Simulation summary

CuNaSe [P4/nmm], uniaxial strain ε = +2.4% along [110] by PBEsol => cell volume per atom 18.5 Å³ per atom [experimental value: unstrained CuNaSe (P4/nmm): volume = 19.11 Å³/atom (diffraction)]